{"formula": "HgBeSi₂As₄", "sg": "I-4", "case": "temperature: 300", "xc": "HSE", "lattice thermal cond. κ_latt ∥ c (T = 300 K, HSE06, Boltzmann eq.) [W/mK]": 9.27}
{"formula": "Sr₅BaO₆", "sg": "C2/m", "xc": "HSE", "calculated energy gap [eV]": 4.4}
{"formula": "hexagonal SnMn₃", "xc": "r²SCAN", "bulk modulus B [GPa]": 76, "experiment": "bulk modulus 64.5 GPa (hexagonal kagome, antiferromagnetic, single crystal, 300 K, resonant ultrasound spectroscopy)"}
{"formula": "TaGeSi", "sg": "P3₂12", "xc": "r²SCAN", "plasma frequency anisotropy ωp,mid/ωp,max along the principal axes": 0.86, "total solar absorptance of a smooth, flat surface [%]": 48, "T_vis (daylight, 10 nm thick film) [%]": 14, "−Re(ε)/Im(ε) at a wavelength of 633 nm": 0.00, "reflectance R at λ = 633 nm [%]": 50, "reflectance difference between polarizations at 633 nm [points]": 6}
{"formula": "CaSn(BO3)2", "sg": "R-3", "xc": "HSE", "calculated energy gap [eV]": 5.9}
{"formula": "BeFe₄Dy(10-11)", "sg": "P6/mmm", "xc": "r²SCAN", "vacuum work function [eV]": 3.9}
{"formula": "TaNiOs", "sg": "P63/mmc", "xc": "r²SCAN", "modulus of rigidity [GPa]": 137, "Young's modulus E [GPa]": 356}
{"formula": "scheelite hafnium germanate(001)", "xc": "r2SCAN+rVV10", "E_vac − E_VBM [eV]": 7.9}
{"formula": "HoMgFe2Co2", "sg": "Imm2", "xc": "r2SCAN+rVV10", "remark": "4f moments left out", "highest magnetic moment on any atom [μB]": 2.69, "μ0M [T]": 0.97, "modulus of the electron spin polarization P(EF) [%]": 48, "lowest energy among non-FM spin configurations, referenced to FM [meV per magnetic atom]": 100}
{"formula": "Mg3Si9B36C", "sg": "R3m", "xc": "r²SCAN", "modulus of rigidity [GPa]": 128, "Young's modulus E [GPa]": 306}
{"formula": "TiTa", "sg": "P21/m", "xc": "r²SCAN", "crystal density [g/cc]": 10.78, "energy relative to competing phases [meV per atom]": 57, "cohesive energy [eV/atom]": 6.27, "density of states at the Fermi level [per eV per atom]": 1.10}
{"formula": "Al₄CoFe₃(104)", "sg": "P4/mmm", "xc": "r²SCAN", "γ_surf [J m-2]": 2.1}
{"formula": "AgAlTe2", "sg": "I-42d", "xc": "phonons at Γ and the response to a field (r2SCAN)", "static relative permittivity supplied to AMSET": 9.5, "effective phonon energy for polar optical scattering [meV]": 27}
{"formula": "SiSeS", "sg": "P2₁/c", "xc": "vdW-DF-cx", "crystal density [g/cc]": 3.13, "energy relative to competing phases [meV per atom]": 7, "experiment": "SiSeS (phase not stated): density 2.63 g/cm³ (orthorhombic, shock-synthesised)"}
{"formula": "zircon-type tantalum borate", "xc": "r²SCAN", "lattice thermal conductivity along the a axis at 300 K from the Boltzmann transport equation with r2SCAN [W/mK]": 43.14, "κ_lat,b (300 K, BTE, r2SCAN) [W/mK]": 43.14, "phonon thermal conductivity along the c axis at 300 K from r2SCAN Boltzmann transport calculations [W/mK]": 51.99, "κ-weighted median phonon MFP (r2SCAN, BTE, 300 K) [nm]": 187.3, "κL (avg., isotopically pure, 300 K, r2SCAN-BTE) [W/mK]": 46.25, "4-phonon to total scattering rate ratio for heat-carrying modes (phonon BTE, r2SCAN, 300 K) [%]": 2.0}
{"formula": "Ti₄SiC₂(110)", "sg": "Cmcm", "xc": "r²SCAN", "vacuum work function [eV]": 3.9}
{"formula": "Ti4AlCO2", "sg": "P63/mmc", "xc": "r²SCAN", "spread of SC gap Δ(k) over the FS, r2SCAN [%]": 53, "r2SCAN superconducting coherence length in the clean limit [nm]": 79, "λL (clean limit, r2SCAN) [nm]": 83, "λep⟨(ħω)²⟩ with the r²SCAN functional [meV²]": 903, "logarithmic moment ω_log of the Eliashberg spectral function at the r2SCAN level [meV]": 34.8}
{"formula": "B1 magnesium sulphide", "case": "temperature: 300", "xc": "HSE", "lattice thermal conductivity along the most conductive direction at 300 K from the Boltzmann transport equation with HSE06 [W/mK]": 15.71, "κL,avg (300 K, isotopically pure, BTE, HSE06) [W/mK]": 16.42, "fraction of the scattering of heat-carrying phonons arising from four-phonon (4ph) processes in an HSE06 Boltzmann transport calculation at 300 K [%]": 20.9, "Λ at κ_cum/κL = 0.5 (HSE06 phonon BTE, 300 K) [nm]": 17.0, "HSE06 lattice thermal conductivity in the a direction at 300 K from the phonon BTE [W/mK]": 15.71, "bb component of the lattice thermal conductivity tensor at 300 K (BTE with HSE06 force constants) [W/mK]": 15.71}
{"formula": "SrCe2N3", "sg": "P63/mmc", "case": "(10-10) surface", "xc": "r²SCAN", "vacuum work function [eV]": 2.3}
{"formula": "GaNiZr(0001)", "sg": "P-62m", "case": "NSP calculation", "xc": "r²SCAN", "γ_surf [J m-2]": 2.1}
{"formula": "GaAgTeSe", "sg": "I2₁2₁2₁", "xc": "r2SCAN+rVV10", "crystal density [g/cc]": 5.86, "energy relative to competing phases [meV per atom]": 15, "cohesive energy [eV/atom]": 3.25}
{"formula": "Cd₂Pt₆B", "sg": "Fm-3m", "xc": "r²SCAN", "total magnetic moment per atom [μB per atom]": 0.0}
{"formula": "Ag₄SrSb₂", "sg": "R-3m", "xc": "r2SCAN+rVV10", "mean atomic volume [Å^3/atom]": 23, "experiment": "volume 23.19 Å³/atom (295 K, diffraction)"}
{"formula": "MgHgTe2", "sg": "I-42d", "xc": "HSE", "calculated energy gap [eV]": 1.6}
{"formula": "CuGeAsS", "sg": "Pca2₁", "case": "temperature: 300", "xc": "r²SCAN", "phonon thermal conductivity along the c axis at 300 K from r2SCAN Boltzmann transport calculations [W/mK]": 9.23}
{"formula": "Nb₄SnBa₆O₁₈", "sg": "R-3m", "xc": "DD-r2SCANH with spin-orbit coupling", "calculated energy gap [eV]": 5.6}
{"formula": "HfZrN2", "sg": "R-3m", "xc": "PBEsol with the coupling to phonons", "electronic heat capacity coefficient γel [mJ/(mol K²)]": 4.94}
{"formula": "Re17Fe12", "sg": "I-43m", "xc": "r²SCAN", "bulk modulus B [GPa]": 299}
{"formula": "Rh₅CrTi₆", "sg": "Cmmm", "xc": "phonons alone in r2SCAN, at 300 K", "r2SCAN electron mean free path at 300 K, including any spin-orbit correction [nm]": 2.5, "ρph(300 K) from r2SCAN with any SOC correction [uOhm cm]": 49.63}
{"formula": "AlMnPt₂(100)", "sg": "I4/mmm", "xc": "r²SCAN", "vacuum work function [eV]": 4.8}
{"formula": "ZnBa₂Sb₂", "sg": "Ibam", "xc": "HSE", "calculated energy gap [eV]": 0.8}
{"formula": "Dy₁₂Ge₅S₂₈", "sg": "P1", "xc": "r2SCANh", "mean atomic volume [Å^3/atom]": 21}